Simulation summary

RbSc3O5 [P-6m2] by HSE06 → theoretical direct gap E_g^dir 5.11 eV, calculated density 4.12 g cm⁻³
Cs3BP2 [C2/c] by PBE → atomic volume 38.0 Å^3/atom [experiment: volume = 36.78 Å³/atom (diffraction)]